Computed values

## YNi2Si2 in I4/mmm
PBEsol results
a-axis length: 3.929 Å
cell length c: 9.436 Å
density: 5.984 g/cm^3
mean nearest-neighbor separation: 2.429 Å
lab value: a = 3.955, c = 9.568 Å (powder, X-ray diffraction)

## monoclinic germanium tetrabromide (GeBr4) in P2_1/c, #14, (001)-plane biaxial strain: +1.5%
r2SCAN+D3(BJ) results
a-axis length: 10.28 Å
lattice constant b: 6.845 Å
cell length c: 10.18 Å
density: 3.724 g/cm^3
mean nearest-neighbor separation: 2.282 Å
smallest first-neighbour distance of germanium: 2.280 Å
lab value: GeBr4 (P21/c): a = 10.183, b = 6.779, c = 10.292 Å (single crystal, 93 K, single-crystal X-ray diffraction, on the paper's own axes)

## CdI2-type hafnium disulfide, (0001)-plane biaxial strain: +1%
HSE06@PBE results
calculated lowest direct bandgap: 2.851 eV

## AgCuCr2O4 in C2/m
r2SCAN results
net spin moment: 0.75 Bohr magnetons per atom

## ScPb2NbO6 in Pmm2, +1.6% uniaxial strain along [010], other dimensions held
r2SCAN results
strain energy: 2.125 meV per atom
applied uniaxial stress (σ > 0 for tension): 3.449 GPa

## hexagonal CaAgGe in P-62m, #189
PET-OMAD-S (machine-learned potential) results
bulk modulus B: 63 GPa

## trigonal In2AlP3 in P3m1, #156, +0.8% strain applied along the [0001] axis
PBE results
hole effective mass (harmonic mean over directions): 0.196 mₑ
strain energy: 0.505 meV per atom
applied uniaxial stress (σ > 0 for tension): 0.940 GPa

## tetragonal EuMnCoAs2 in I-4m2, #119, -1.2% strain applied along the [110] axis
PBEsol results
a-axis length: 3.906 Å
cell length c: 10.63 Å
density: 8.510 g/cm^3
mean nearest-neighbor separation: 2.455 Å
smallest first-neighbour distance of europium: 3.110 Å
maximum first-shell bond length around europium: 3.299 Å

## 2H-tin disulfide in P-3m1, #164, [11-20]–[1-100] shear strain: +4.5%
PET-MAD-S 1.6+D3(BJ) (machine-learned potential) results
strain energy: 6.335 meV per atom
τ_shear: 1.969 GPa

## YSc2Al2N5 in R3m, R3m order with 10% unlike pairs
PET-OMAD-S (machine-learned potential) results
volume: 10.6 A^3/atom

## tetragonal Co3Ag3Sb2 in P4mm, #99
PBEsol results
electronic density of states near the Fermi level (within about 0.2 eV): 0.983 states/eV per atom
spin polarization near the Fermi level: -55.46 %
max. atomic spin moment m_s: 1.592 μ_B

## InAlO3 in R3c
MACE-MPA-0 (machine-learned potential) results
modulus of rigidity (Hill average): 91.29 GPa
E_VRH: 231.7 GPa
C11: 344.4 GPa
C12: 148.3 GPa
C13: 84.76 GPa
C33: 231.6 GPa

## hexagonal SbNbSe4 in P-6m2, #187
PBE+D3(BJ) results
formation energy per atom: -0.37 eV per atom

## tetragonal FeAu7 in I4/mmm, #139
PBEsol results
volume: 16.6 A^3/atom

## rhombohedral scandium aluminate (ScAlO3) in R32, #155, (11-20)-plane biaxial strain: +0.75%
AM05 results
calculated bandgap energy: 4.34 eV

## tetragonal Pb3Zr2O7 in I4/mmm, #139, pressure: 12 GPa
revPBE results
calculated lowest direct bandgap: 2.145 eV